At the SevenNet-l3i5 (machine-learned potential) level, ZrN (P63/mmc) (-2% uniaxial strain along [1-100]) shows an energy relative to the unstrained cell of 5.294 meV/atom and a uniaxial stress, positive in tension of -6.898 GPa.

According to GFN1-xTB (tight binding), Al1 Ga5 P6 (Cm) (-2% (001) biaxial strain) has an energy relative to the unstrained cell of 8.828 meV/atom and a mean in-plane stress, positive in tension of -3.269 GPa.

According to LDA, As1 Se2 Te2 V1 (P2/m) (keeping the SbVSe2Te2 lattice) has a density of states within about 0.4 eV of the Fermi level of 0.534 states/eV per atom and a largest spin moment on one atom of 0.990 μB.

According to PET-OMat-S (machine-learned potential), Sn1 Te1 (Fm-3m) (keeping the GeTe lattice) has a shear modulus (Hill average) of 22.28 GPa, a Young's modulus (Hill average) of 61.60 GPa, an elastic constant C11 of 224.6 GPa, an elastic constant C12 of 18.45 GPa, an elastic constant C44 of 1.48 GPa and a Poisson's ratio (Hill average) of 0.382. Experiment gives unstrained Sn1 Te1 (Fm-3m) a shear modulus of 20.8 GPa (isotropic average of measured elastic constants), a Young's modulus of 51.2 GPa (ultrasonic pulse echo), a C12 of 7.5 GPa (298 K), a C44 of 9.69 GPa (298 K) and a Poisson's ratio of 0.267 (isotropic average of measured elastic constants). Experiment gives unstrained Sn1 Te1 (cubic, Fm-3m) a C11 of 109.3 GPa (293 K).

According to HSE, an isolated sheet of Hf1 Se1 Te1 (biaxial strain ε_∥ = +1.5%) has an electron affinity of 4.6 eV.

According to r²SCAN, Bi1 O6 Pb2 Sc1 (Amm2) has a lattice constant a of 8.297 Å, a lattice constant b of 5.921 Å, a lattice constant c of 5.977 Å, a density of 8.644 g/cm³ and a mean distance to the nearest neighbour of 2.129 Å.

According to GGA-PBE, NaInO2 (R-3m) (+2.4% biaxial strain in the (0001) plane, other dimensions held) has a static permittivity of 13.

At the r2SCAN+rVV10 level, Al1 Fe1 La2 O6 (P4/mmm) shows a net moment of 0.2 μB/atom.